## orthorhombic AgF$_2$ in No. 71
r²SCAN results
theoretical smallest valence-to-conduction band separation at the same k-point: 1.12 eV
measured: AgF2 (alpha-AgF2, Pbca): band gap = 2.2 eV (ceramic, spectroscopic ellipsometry)

## Pt2O2(SeO3) in P21/m
r2SCAN+rVV10 results
theoretical smallest valence-to-conduction band separation at the same k-point: 0.44 eV

## Cu2ZnSiO4 in I-42m
HSE06 results
theoretical smallest valence-to-conduction band separation at the same k-point: 1.39 eV

## tetragonal MgAl$_2$S$_4$ in No. 91, spin-restricted
r2SCAN+rVV10 results
theoretical smallest valence-to-conduction band separation at the same k-point: 2.88 eV
measured: MgAl2S4 (Pnma): optical gap = 4.33 eV (at 13 K, by optical absorption, on a single crystal)

## trigonal KLi$_3$Ti$_2$F$_{12}$ in No. 149
HSE06 results
theoretical smallest valence-to-conduction band separation at the same k-point: 6.33 eV

## RbLi(NO3)2 in P212121
HSE06 results
theoretical smallest valence-to-conduction band separation at the same k-point: 5.53 eV

## monoclinic Zn$_2$Ga$_2$O$_5$ in No. 12
r²SCAN results
theoretical smallest valence-to-conduction band separation at the same k-point: 1.96 eV

## rhombohedral CaAl$_4$As$_4$S in No. 166
r²SCAN results
theoretical smallest valence-to-conduction band separation at the same k-point: 0.82 eV

## orthorhombic CdAlSbSe in No. 31
HSE06 results
theoretical smallest valence-to-conduction band separation at the same k-point: 1.48 eV

## monoclinic MgScTaO$_5$ in No. 14
r2SCAN+U results
theoretical smallest valence-to-conduction band separation at the same k-point: 4.81 eV

## monoclinic PtTi$_2$O$_6$ in No. 15
r²SCAN results
theoretical smallest valence-to-conduction band separation at the same k-point: 1.46 eV

## orthorhombic MnAuF$_3$ in No. 51
r2SCAN+U results
theoretical smallest valence-to-conduction band separation at the same k-point: 1.76 eV